- Ir: vdW-DF-cx volume 14.2 Å³/atom [lab value: volume 14.15 Å³/atom (diffraction)]
- GePtRuSi [#4], biaxial ε$_{∥}$ = -1.5%, (010) plane: PBE volume 14.2 Å³/atom